Calculated properties

formula, symmetry, case, method, remark, bulk modulus K [GPa], experimental value
Sr2ScNbO6, "P4/mmm, tetragonal", -, MACE-MPA-0 (machine-learned potential), -, 146, -
TiGeSi4N8, F-43m, -, GFN1-xTB (tight binding), -, 198, -
LaInSeTe, R3m, -, DFT (PBE), -, 31, -
In, "Fm-3m, cubic", -, DFT (PBE), -, 35, In (I4/mmm): bulk modulus = 42 GPa
Mg4Zn3O7, "R-3m, rhombohedral", -, rigid-ion Morse (force field), -, 177, -
Si, Pm-3m, -, DFT (PBEsol), -, 108, "Si (diamond, Fd-3m): bulk modulus = 98 GPa"
Al3Cu5, "P2/m, monoclinic", -, SevenNet-0 (machine-learned potential), -, 133, -
cubic PbTiO3, Pm-3m, -, MACE-MPA-0 (machine-learned potential), -, 176, "PbTiO3 (tetragonal perovskite, P4mm): bulk modulus = 82.4 GPa (powder, 298 K, Birch-Murnaghan fit, K0' fixed at 4, diamond-anvil X-ray diffraction)"
B2 TiAu, -, -, EAM (force field), -, 132, -
B2NP, "C2/m, monoclinic", -, rVV10, -, 90, -
alpha-GaN, -, -, CHGNet 0.3.0 (machine-learned potential), -, 232, bulk modulus = 188 GPa (hexagonal)
cubic AlP, -, -, SevenNet-l3i5 (machine-learned potential), -, 86, bulk modulus = 95 GPa
ScFe2BiO6, "R3, rhombohedral", -, SevenNet-0 (machine-learned potential), -, 118, -
ordered Mg0.5Zn0.5TeO4, "P2, monoclinic", -, PET-OMat-S (machine-learned potential), -, 123, -
AuCuBi, "P4/nmm, tetragonal", -, PET-OMat-S (machine-learned potential), doubtful: it relaxed to a cell whose proportions differ from the given one's by over 8%, 80, -
δ-WN, -, -, DFT (PBE), -, 378, bulk modulus = 383 GPa
zinc-blende SiGe, F-43m, -, DFT (PBE), -, 74, -
ordered Mg0.375Hg0.375Zn0.25Se, "Cmm2, orthorhombic", on the lattice of Cd3Hg3Zn2Se8, DFT (r2SCAN), -, 45, -
ordered GaP0.25As0.5Sb0.25, "Pmm2, orthorhombic", -, DFT (PBEsol), -, 68, -
CeO2, "I41/amd, tetragonal", -, DFT (PBEsol), -, 130, "CeO2 (fluorite, Fm-3m): bulk modulus = 204 GPa (300 K)"
ordered Sn0.25Ge0.5625Si0.1875, "P3m1, trigonal", -, PET-OMAD-S (machine-learned potential), -, 58, -
Cu, "Fm-3m, cubic", -, PET-OMAD-S (machine-learned potential), -, 152, bulk modulus = 137 GPa (300 K)
ordered CdS0.75Te0.25, "P3m1, trigonal", -, Stillinger-Weber (force field), -, 56, -
LiAgCl2, "P3m1, trigonal", -, PET-OMat-S (machine-learned potential), -, 24, -
Nb2TiC3, P-3m1, -, PET-MAD-S 1.6 (machine-learned potential), -, 240, -
cassiterite (SnO2), -, started as Imma, DFT (LDA), -, 189, "bulk modulus = 203 GPa (polycrystal, 293 K, adiabatic)"
B2 MgAg, "Pm-3m, cubic", -, DFT (r2SCAN), -, 71, "bulk modulus = 66.2 GPa (single crystal, 250 K, adiabatic)"
YIn4N5, C2/m, -, DFT (PBEsol), -, 173, -
Al3PAs2, "Imm2, orthorhombic", -, GFN1-xTB (tight binding), -, 68, -
ordered Hg3Sb1.5As0.5, "R-3m, rhombohedral", -, SevenNet-l3i5 (machine-learned potential), -, 35, -
tetragonal HfO2, -, -, DFT (PBEsol), -, 202, "HfO2 (PbCl2 type, Pnma): bulk modulus = 340 GPa"
BiGaAsSb, "R3m, rhombohedral", -, MACE-MPA-0 (machine-learned potential), -, 39, -